{"formula": "Mg2GeO4", "sg": "Imma", "xc": "PET-OMat-S (machine-learned potential)", "remark": "without LO-TO splitting", "highest Γ-point phonon frequency [cm-1]": 671, "experiment": "Mg2GeO4 (Fd-3m): highest zone-centre phonon = 777 cm⁻¹ (powder, Raman)"}
{"formula": "magnesium cadmium mercury selenide Mg2CdHgSe4", "sg": "Pm", "xc": "r2SCAN", "remark": "without LO-TO splitting", "highest Γ-point phonon frequency [cm-1]": 297}
{"formula": "Mg2Si2PSbAs2", "sg": "C2", "xc": "PBEsol", "remark": "without LO-TO splitting", "highest Γ-point phonon frequency [cm-1]": 452}
{"formula": "Zr3GeO8", "sg": "I-42m", "case": "+1% biaxial strain in the (110) plane", "xc": "PBEsol", "remark": "without LO-TO splitting", "highest Γ-point phonon frequency [cm-1]": 732}
{"formula": "nickel tungsten boride NiW3B4", "sg": "Cm", "case": "shear strain of +5.4% between the [100] and [010] directions", "xc": "MACE-MPA-0 (machine-learned potential)", "remark": "without LO-TO splitting", "highest Γ-point phonon frequency [cm-1]": 586}
{"formula": "intermetallic Ga3In2Bi5", "sg": "I-4m2", "xc": "r2SCAN", "remark": "without LO-TO splitting", "highest Γ-point phonon frequency [cm-1]": 185}
{"formula": "InGa3PSb3", "sg": "Pmm2", "case": "at the lattice parameters of InAl3PSb3", "xc": "PET-OMat-S (machine-learned potential)", "remark": "without LO-TO splitting", "highest Γ-point phonon frequency [cm-1]": 287}
{"formula": "TaNi2Al", "sg": "Fm-3m", "case": "+1% biaxial strain in the (001) plane, other dimensions held", "xc": "r2SCAN", "remark": "without LO-TO splitting", "highest Γ-point phonon frequency [cm-1]": 300}
{"formula": "Hg2Zn2Se3Te", "sg": "Cm", "case": "+2.4% biaxial strain in the (001) plane", "xc": "PBEsol", "remark": "without LO-TO splitting", "highest Γ-point phonon frequency [cm-1]": 202}
{"formula": "zinc titanium oxide ZnTiO3", "sg": "Cmc2_1", "xc": "r2SCAN", "remark": "without LO-TO splitting", "highest Γ-point phonon frequency [cm-1]": 775}
{"formula": "intermetallic Ir2InCd", "sg": "P4/mmm", "xc": "PBEsol", "remark": "without LO-TO splitting", "highest Γ-point phonon frequency [cm-1]": 197}
{"formula": "Ti2ZrC", "sg": "P63/mmc", "xc": "PET-OMAD-S (machine-learned potential)", "remark": "without LO-TO splitting", "highest Γ-point phonon frequency [cm-1]": 641}
{"formula": "intermetallic PdNiSn4", "sg": "P4/mmm", "xc": "LDA", "remark": "without LO-TO splitting", "highest Γ-point phonon frequency [cm-1]": 178}
{"formula": "Co4Rh", "sg": "I4/m", "case": "-1% biaxial strain in the (001) plane", "xc": "r2SCAN", "remark": "without LO-TO splitting", "highest Γ-point phonon frequency [cm-1]": 253}
{"formula": "ZrSn2SSe5", "sg": "P3m1", "xc": "rVV10", "remark": "without LO-TO splitting", "highest Γ-point phonon frequency [cm-1]": 292}
{"formula": "Cd4MgSTe4", "sg": "R3m", "xc": "PBEsol", "remark": "without LO-TO splitting", "highest Γ-point phonon frequency [cm-1]": 277}
{"formula": "TlCoCl3", "sg": "P63/mmc", "case": "-1.6% biaxial strain in the (10-10) plane", "xc": "r2SCAN", "remark": "doubtful: the cells may be in different spin or electronic states, so their differences needn't come from the stated change; without LO-TO splitting", "highest Γ-point phonon frequency [cm-1]": 293}
{"formula": "LaAu2Zn2", "sg": "I4/mmm", "case": "+1.5% uniaxial strain along [001]", "xc": "MACE-MPA-0 (machine-learned potential)", "remark": "without LO-TO splitting", "highest Γ-point phonon frequency [cm-1]": 139}
{"formula": "ZrPt2Se4Te2", "sg": "P3m1", "xc": "rVV10", "remark": "without LO-TO splitting", "highest Γ-point phonon frequency [cm-1]": 228}
{"formula": "Rb4AuBr3", "sg": "Cmmm", "xc": "PBEsol", "remark": "without LO-TO splitting", "highest Γ-point phonon frequency [cm-1]": 91}
{"formula": "titanium tantalum silicide TiTa3Si2", "sg": "Fmm2", "xc": "PBEsol", "remark": "without LO-TO splitting", "highest Γ-point phonon frequency [cm-1]": 444}
{"formula": "lithium thallium oxide LiTlO2", "sg": "P3m1", "xc": "PET-OMAD-S (machine-learned potential)", "remark": "without LO-TO splitting", "highest Γ-point phonon frequency [cm-1]": 547}
{"formula": "lanthanum silver cadmium antimonide LaAgCdSb2", "sg": "P3m1", "case": "at 1 GPa", "xc": "HSE06", "remark": "without LO-TO splitting", "highest Γ-point phonon frequency [cm-1]": 145}
{"formula": "zirconium mercury sulfide ZrHgS2", "sg": "R-3m", "xc": "PET-OMAD-S (machine-learned potential)", "remark": "without LO-TO splitting", "highest Γ-point phonon frequency [cm-1]": 339}
{"formula": "cobalt platinum nickel silicide CoPt2NiSi2", "sg": "R3m", "case": "+1.5% biaxial strain parallel to (0001)", "xc": "r2SCAN", "remark": "without LO-TO splitting", "highest Γ-point phonon frequency [cm-1]": 375}
{"formula": "CdHg4S5", "sg": "I-4", "xc": "PET-OMAD-S (machine-learned potential)", "remark": "without LO-TO splitting", "highest Γ-point phonon frequency [cm-1]": 281}
{"formula": "intermetallic PtAu2", "sg": "C2/m", "case": "+2.4% uniaxial deformation along [100]", "xc": "PBEsol", "remark": "without LO-TO splitting", "highest Γ-point phonon frequency [cm-1]": 163}
{"formula": "W2Se3Te", "sg": "P-6m2", "xc": "r2SCAN+D3(BJ)", "remark": "without LO-TO splitting", "highest Γ-point phonon frequency [cm-1]": 306}
{"formula": "CsRbAg2BrCl3", "sg": "Cm", "xc": "PET-MAD-S 1.6 (machine-learned potential)", "remark": "without LO-TO splitting", "highest Γ-point phonon frequency [cm-1]": 215}
{"formula": "barium magnesium sulfide Ba2MgS3", "sg": "Immm", "xc": "SOGGA11", "remark": "without LO-TO splitting", "highest Γ-point phonon frequency [cm-1]": 244}
{"formula": "Au4Se4Br3Cl", "sg": "P1", "xc": "PBEsol", "remark": "without LO-TO splitting", "highest Γ-point phonon frequency [cm-1]": 321}
{"formula": "intermetallic Ba2Cu3", "sg": "R-3m", "xc": "PBEsol", "remark": "without LO-TO splitting", "highest Γ-point phonon frequency [cm-1]": 154}